{"compound": "Ca(OH)F", "space_group": "P213", "method": "DFT-r2SCAN", "volume per atom [Å³/atom]": 11.5}
{"compound": "PbGe2S3", "space_group": "Ama2", "method": "vdW-DF3-opt2", "volume per atom [Å³/atom]": 22.8}
{"compound": "Na2GeS3", "space_group": "Pnma", "method": "DFT-r2SCAN", "volume per atom [Å³/atom]": 23.8}
{"compound": "CuTaCl6", "space_group": "R-3", "method": "DFT-r2SCAN", "volume per atom [Å³/atom]": 22.8}
{"compound": "Lu3GaO6", "space_group": "Cmc21", "method": "DFT-r2SCAN", "volume per atom [Å³/atom]": 12.5}
{"compound": "Na2Li3Hg2Bi5", "space_group": "I4mm", "method": "r²SCAN+rVV10", "volume per atom [Å³/atom]": 25.3}
{"compound": "Ca3Au2Zn4Ga5", "space_group": "Immm", "method": "DFT-r2SCAN", "volume per atom [Å³/atom]": 18.8}
{"compound": "Ba7Ga4Sb9", "space_group": "Pmmn", "method": "r²SCAN+rVV10", "volume per atom [Å³/atom]": 35.0}
{"compound": "perovskite YGaO3", "space_group": "Pnma", "method": "DFT-r2SCAN", "volume per atom [Å³/atom]": 11.0}
{"compound": "orthorhombic Li3CrF6", "method": "r²SCAN+U", "volume per atom [Å³/atom]": 9.9}
{"compound": "Zr3NbAsTe3", "space_group": "P-6m2", "method": "DFT-r2SCAN", "volume per atom [Å³/atom]": 22.6}
{"compound": "Sb2Po2Se", "space_group": "R-3m", "method": "rev-vdW-DF2", "volume per atom [Å³/atom]": 32.6}
{"compound": "LuZnIn2", "space_group": "P4/mmm", "method": "DFT-PBEsol", "volume per atom [Å³/atom]": 20.8}
{"compound": "bismuth iodide (BiI3)", "space_group": "Pnma", "experimental value": "BiI3 (R-3): volume = 42.23 Å³/atom (diffraction)", "method": "r²SCAN+D4", "volume per atom [Å³/atom]": 44.2}
{"compound": "Li2IrC", "space_group": "Immm", "method": "DFT-r2SCAN", "volume per atom [Å³/atom]": 11.9}
{"compound": "RbIBrCl", "space_group": "Pnma", "method": "r²SCAN+rVV10", "volume per atom [Å³/atom]": 34.0}
{"compound": "Li3B2C4", "space_group": "P-6m2", "method": "DFT-r2SCAN", "volume per atom [Å³/atom]": 7.3}
{"compound": "TbZnSbO", "space_group": "P4/nmm", "method": "DFT-r2SCAN", "volume per atom [Å³/atom]": 19.6}
{"compound": "AgTaS3", "space_group": "Cmcm", "experimental value": "volume = 18.39 Å³/atom (diffraction)", "method": "DFT-r2SCAN", "volume per atom [Å³/atom]": 18.6}
{"compound": "RbYBeF6", "space_group": "P21/m", "method": "DFT-r2SCAN", "volume per atom [Å³/atom]": 13.7}
{"compound": "niobium oxytrifluoride (NbOF3)", "space_group": "Fmmm", "method": "r²SCAN+rVV10", "volume per atom [Å³/atom]": 13.3}
{"compound": "Ac2TiO5", "space_group": "Pnma", "method": "DFT-r2SCAN", "volume per atom [Å³/atom]": 16.7}
{"compound": "Lu3As2Te", "space_group": "Immm", "method": "r²SCAN+rVV10", "volume per atom [Å³/atom]": 24.0}
{"compound": "Li2PdH4", "space_group": "I4/mmm", "method": "DFT-r2SCAN", "volume per atom [Å³/atom]": 9.4}
{"compound": "LiPt2S3", "space_group": "P63mc", "method": "r²SCAN+rVV10", "volume per atom [Å³/atom]": 18.3}
{"compound": "Hg24(B3O6)3(BO3)5", "space_group": "R3", "method": "DFT-r2SCAN", "volume per atom [Å³/atom]": 17.0}
{"compound": "A15 V3Ir", "experimental value": "volume = 13.70 Å³/atom (diffraction)", "method": "DFT-r2SCAN", "volume per atom [Å³/atom]": 13.4}
{"compound": "SrMg2In2", "space_group": "I4/mmm", "method": "DFT-PBEsol", "volume per atom [Å³/atom]": 27.4}
{"compound": "TlInI2", "space_group": "Fm-3m", "method": "HSE06+D3", "volume per atom [Å³/atom]": 35.1}
{"compound": "Hf2BC", "space_group": "Cmcm", "method": "DFT-r2SCAN", "volume per atom [Å³/atom]": 12.8}
{"compound": "CaY2Sn2", "space_group": "P4/mbm", "method": "DFT-PBE", "volume per atom [Å³/atom]": 29.1}
{"compound": "CaSnP2S6", "space_group": "Pc", "method": "r²SCAN+rVV10", "volume per atom [Å³/atom]": 22.2}